Computed values

At the r2SCAN meta-GGA level, triclinic Lu<sub>20</sub>Pa<sub>3</sub>HfZrAl<sub>15</sub>C<sub>32</sub> (P1, #1) shows a theoretical band gap of 0.00 eV.
At the HSE06 hybrid DFT level, tetragonal CaLaAlSiN<sub>4</sub> (I-4, #82) shows a theoretical band gap of 4.15 eV.
At the r2SCAN meta-GGA level, monoclinic Pd<sub>2</sub>SiSb (P2<sub>1</sub>/m, #11) shows a theoretical band gap of 0.00 eV.
At the HSE06 hybrid DFT level, monoclinic TiSi<sub>5</sub>O<sub>12</sub> (P2, #3) shows a theoretical band gap of 6.37 eV.
According to HSE06 hybrid DFT, orthorhombic OsGa<sub>2</sub> (Fddd, #70) has a theoretical band gap of 1.29 eV.
At the r2SCAN+rVV10 level, orthorhombic Pb<sub>2</sub>Ac<sub>2</sub>O<sub>7</sub> (Imma, #74) shows a theoretical band gap of 0.77 eV.
At the HSE06 hybrid DFT level, Hf2ZrTi2Os5Ir5Al5 (I-4m2) shows a theoretical band gap of 1.07 eV.
At the HSE06 hybrid DFT level, orthorhombic Hf<sub>2</sub>O(AsO<sub>4</sub>)<sub>2</sub> (Cmce, #64) shows a theoretical band gap of 6.15 eV.
At the r2SCAN+rVV10 level, NaHgZn2InTe5 (No. 19) shows a theoretical band gap of 1.02 eV.
According to r2SCAN meta-GGA, tetragonal BeGa<sub>2</sub>SnAs<sub>4</sub> (I-42m, #121) has a theoretical band gap of 1.17 eV.
According to HSE06 hybrid DFT, rhombohedral HgOS (R-3m, #166) has a theoretical band gap of 2.93 eV.
According to r2SCAN meta-GGA, monoclinic Os<sub>4</sub>ZnAl<sub>6</sub>Ge (P2, #3) has a theoretical band gap of 0.50 eV.
At the r2SCAN+rVV10 level, tetragonal LaAlN<sub>2</sub> (I-42d, #122) shows a theoretical band gap of 2.54 eV.
According to r2SCAN meta-GGA, cubic NbNi<sub>6</sub>Si (Pm-3m, #221) has a theoretical band gap of 0.00 eV.
At the G0W0 with spin-orbit coupling level, tetragonal Ca<sub>4</sub>AgAsSe<sub>2</sub> (I4/mmm, #139) shows a theoretical band gap of 2.46 eV.
At the HSE06 hybrid DFT level, hexagonal VRe<sub>3</sub>N<sub>2</sub> (P-6m2, #187) shows a theoretical band gap of 0.00 eV.
According to r2SCAN+rVV10, Sc7Te10 (P21/m) has a theoretical band gap of 0.00 eV.
At the HSE06 hybrid DFT level, Zn2Ta2NF11 (I4/mmm) shows a theoretical band gap of 5.44 eV.
According to HSE06 hybrid DFT, monoclinic PdGa<sub>15</sub>O<sub>17</sub>F<sub>15</sub> (P2, #3) has a theoretical band gap of 2.37 eV.
According to DD-RSH-CAM with spin-orbit coupling, tetragonal CdAl<sub>2</sub>GeAs<sub>4</sub> (I-4, #82) has a theoretical band gap of 1.08 eV.
According to HSE06 hybrid DFT, Ba4As2Se (Cc) has a theoretical band gap of 1.79 eV.
At the r2SCAN+rVV10 level, tetragonal Rb<sub>17</sub>BaMg<sub>9</sub>OF<sub>35</sub> (I4mm, #107) shows a theoretical band gap of 4.03 eV.
According to r2SCAN meta-GGA, Rh2FeGa (P21) has a theoretical band gap of 0.00 eV.
In experiments on CuGaTe2 (I-42d), the band gap is 1.24 eV (at about 300 K). According to r2SCAN+rVV10, CuGaTe2 (Pna21) has a theoretical band gap of 0.87 eV.
According to DFT (PBEsol), BaPt4CdB2 (I-42m) has a theoretical band gap of 0.00 eV.
According to HSE06 hybrid DFT, monoclinic K<sub>2</sub>CdGeO<sub>4</sub> (Pc, #7) has a theoretical band gap of 3.98 eV.
When CdSb2O6 (P-31m) is measured, the band gap is 3.48 eV (powder, diffuse reflectance). At the HSE06 hybrid DFT level, monoclinic CdSb<sub>2</sub>O<sub>6</sub> (P2, #3) shows a theoretical band gap of 2.43 eV.
At the HSE06 hybrid DFT level, tetragonal Rb<sub>2</sub>TaNbO<sub>6</sub> (P4mm, #99) shows a theoretical band gap of 3.17 eV.
According to DD-r2SCANH with spin-orbit coupling, cubic Ag<sub>2</sub>In<sub>2</sub>SF<sub>6</sub> (Fd-3m, #227) has a theoretical band gap of 1.88 eV.
According to HSE06 hybrid DFT, orthorhombic RbCu<sub>2</sub>TaTe<sub>2</sub>Se<sub>2</sub> (Ama2, #40) has a theoretical band gap of 2.02 eV.
According to HSE06 hybrid DFT, Ba2LuBO2N2 (P4/mmm) has a theoretical band gap of 2.92 eV.
At the G0W0 with spin-orbit coupling level, CaBi2O6 (P-31m) shows a theoretical band gap of 2.93 eV.